Computed values

## β-aluminum titanate, ε_biax = +1.5% in the (100) plane
DFT (r2SCAN) results
static dielectric constant: 18.2

## cubic K₂HgSe (space group Fm3̄m, #225)
DFT-PBEsol results
static dielectric constant: 18.9

## rhombohedral strontium carbonate (space group R3m, #160)
DFT-PBEsol results
static dielectric constant: 8.5
measured: SrCO3 (strontianite, Pnma): static permittivity = 8.85 (at 1 MHz)

## rhombohedral BaBi₂ZrO₆ (space group R3̄, #148)
DFT-PBEsol results
static dielectric constant: 48.5

## orthorhombic germanium dioxide (space group Ima2, #46)
DFT (r2SCAN) results
static dielectric constant: 4.1
measured: GeO2 (phase not stated): static permittivity = 7.44 (in the basal plane, 298 K, infrared)

## triclinic ScZn₂SbS₅O (space group P1, #1)
DFT (r2SCAN) results
remark: doubtful
static dielectric constant: 21.5

## monoclinic KC₂O₂ (space group C2/m, #12)
DFT-PBEsol results
static dielectric constant: 5.2

## tetragonal LiLa₂AuO₂Te₂ (space group P4̄m2, #115), ε_biax = +0.75% in the (001) plane
r²SCAN+D3(BJ) results
static dielectric constant: 20.0

## CsLi2LaI6 (space group R3)
DFT (r2SCAN) results
static dielectric constant: 13.1

## tetragonal AcCuOTe (space group P4/nmm, #129), ε_biax = -1% in the (001) plane
DFT (r2SCAN) results
static dielectric constant: 16.5

## hexagonal RbC (space group P6̄2m, #189)
DFT-PBEsol results
static dielectric constant: 8.9

## trirutile magnesium tantalate, ε_biax = -3% in the (001) plane
DFT-PBEsol results
static dielectric constant: 31.3
measured: unstrained MgTa2O6 (P42/mnm): static permittivity = 30.3 (ceramic, at microwave frequencies)

## BaO2 (space group Immm)
r²SCAN+D3(BJ)-ATM results
static dielectric constant: 11.2
measured: BaO2 (C11, I4/mmm): static permittivity = 10.7 (at 2 MHz)

## rhombohedral lanthanum gallate (space group R3̄c, #167), +3.6% biaxial strain in (0001), no Poisson relaxation
DFT (r2SCAN) results
static dielectric constant: 46.0
measured: unstrained LaGaO3 (Pnma): static permittivity = 25 (single crystal)

## tetragonal cadmium gallate (space group P4̄2m, #111), ε_biax = +2.4% in the (001) plane
DFT-PBEsol results
static dielectric constant: 8.1

## rhombohedral HgMg₃Te₃Se (space group R3m, #160)
DFT (r2SCAN) results
static dielectric constant: 10.6

## SrHfO3 (space group Cmcm), -1% biaxial strain in the (001) plane
DFT-PBEsol results
static dielectric constant: 40.4
measured: unstrained SrHfO3 (orthorhombic perovskite, Pnma): static permittivity = 26.2 (300 K, parallel-plate capacitance)

## tetragonal Rb₂InH₅ (space group I4mm, #107)
DFT (r2SCAN) results
static dielectric constant: 6.2

## cubic YAlF₆ (space group Fm3̄m, #225), ε_biax = +3% in the (001) plane
BLYP results
static dielectric constant: 6.5

## tetragonal Ga₄AlN₅ (space group I4̄, #82)
DFT-PBEsol results
static dielectric constant: 10.0

## tetragonal SrCaSF₂ (space group I4mm, #107), 1:1 superlattice
r²SCAN+D4 results
static dielectric constant: 13.8

## CsCaCO3F (space group P-6m2), on the lattice of CsSrCO3F
r²SCAN+D4 results
static dielectric constant: 24.8

## orthorhombic Ag₂ZnO₂ (space group Ibam, #72)
DFT-PBEsol results
remark: doubtful
static dielectric constant: 7.8

## rhombohedral BaLaNO (space group R3m, #160)
DFT-PBEsol results
remark: doubtful
static dielectric constant: 81.3

## orthorhombic TlHBr (space group Immm, #71)
DFT (r2SCAN) results
static dielectric constant: 11.6

## tetragonal Mg₄S₂SeTe (space group I4̄2m, #121)
DFT-PBEsol results
static dielectric constant: 7.4

## cubic K₃SeO₄H (space group P4̄3m, #215)
r²SCAN+D4 results
static dielectric constant: 5.4

## monoclinic CsGaSe₂ (space group C2/c, #15)
DFT-PBEsol results
static dielectric constant: 9.3

## monoclinic CaPdO₃ (space group C2/m, #12)
DFT (r2SCAN) results
static dielectric constant: 20.5

## triclinic Sb₃AsN₄O₄ (space group P1, #1)
DFT (r2SCAN) results
static dielectric constant: 7.4

## monoclinic La₄C₄S₃O (space group Cm, #8)
DFT (r2SCAN) results
static dielectric constant: 16.6

## tetragonal BaCaAg₂Te₂F₂ (space group P4mm, #99), under an applied pressure of 2 GPa
DFT-PBEsol results
static dielectric constant: 15.2